DFT results

Measurements on CdLi2GeS4 (Pmn21) find a band gap of 3.05 eV (powder, diffuse reflectance). DFT-HSE06 gives wurtzite-stannite CdLi₂GeS₄ a calculated band gap of 3.46 eV.
r2SCAN shifted to the HSE06 gap gives K2Hg2TeO6 (C2/m) a refractive index at 589 nm (nearly perpendicular to the ab plane) of 1.88, a refractive index at 589 nm (at 10° from a) of 2.07 and a refractive index at 589 nm (along b) of 2.09.
DFT-r2SCAN gives tetragonal In₃Au₄AgBa₂ (P-4m2) a plasma frequency of 4.40 eV, a rms Fermi velocity of 6.31 ×10⁵ m/s, a resistivity times mean free path of 17.0 ×10⁻¹⁶ Ω m², a lowest plasma frequency of 3.68 eV, a highest plasma frequency of 4.72 eV and a resistivity times mean free path along best axis of 14.2 ×10⁻¹⁶ Ω m².
r2SCAN+rVV10 predicts that orthorhombic ZrGeTe₃ (Pnma) has a hydrostatic bulk modulus of 20.3 GPa.
DFT-r2SCAN predicts that tetragonal SnInCa₂N (P4/mmm) has a quadrupole coupling size (In) of 175 MHz, a highest NQR line (In) of 29.2 MHz, a field gradient Vzz (Sn) of -20.6 ×10²¹ V/m², a field gradient's asymmetry (Sn) of 0.00, a field gradient Vzz (N) of 8.46 ×10²¹ V/m² and a field gradient's asymmetry (N) of 0.00.
r2SCAN+rVV10 predicts that monoclinic C₁₅H₁₀F₂N₂O₅ (Pc) has a hole mass (at 4° from a) of 6.2 m_e and a hole mass (at 4° from the normal to the ab plane) of 18 m_e.
r2SCAN+rVV10 predicts that monoclinic Sc₄GeTe₄ (C2/m) has a field gradient Vzz (Ge) of -0.35 ×10²¹ V/m², a field gradient's asymmetry (Ge) of 0.76, a quadrupole coupling size (Ge) of 1.64 MHz and a highest NQR line (Ge) of 0.260 MHz.
r2SCAN+U+rVV10 predicts that triclinic Co₂TlCsBr₈ (P-1) has an electron density of states mass of 9.4 m_e, an effective density of conduction states at 300 K of 7.2e+20 per cm³, a distance to the next conduction band of its spin of 0.00 eV, a hole mass of 4.1 m_e, a hole density of states mass of 6.3 m_e and an effective density of valence states at 300 K of 4e+20 per cm³.
r2SCAN+rVV10 predicts that monoclinic C₉H₁₀ (P2₁/c) has an electron effective mass of 2.50 electron masses.
DFT-r2SCAN predicts that MgAg6In5 (C2/m) has an interband ε2 (3 eV) of 6.1 and an interband ε2 (5 eV) of 2.7.
DFT-r2SCAN gives SrZrPt2 (P4/mmm) a field gradient Vzz (Sr) of -8.51 ×10²¹ V/m², a field gradient's asymmetry (Sr) of 0.00, a quadrupole coupling size (Sr) of 62.8 MHz, a highest NQR line (Sr) of 10.5 MHz, a field gradient Vzz (Zr) of 6.15 ×10²¹ V/m² and a field gradient's asymmetry (Zr) of 0.00.
DFT-r2SCAN predicts that cubic AlZnLaCa (F-43m) has a states at the Fermi level per eV per atom of its element (Ca 3d) of 0.32, a states at the Fermi level per eV per atom of its element (La 5d) of 0.62, a states at the Fermi level per eV per atom of its element (La 4f) of 0.094, a states at the Fermi level per eV per atom of its element (Zn 3d) of 0.006 and a states at the Fermi level per eV per atom of its element (Al 3p) of 0.30.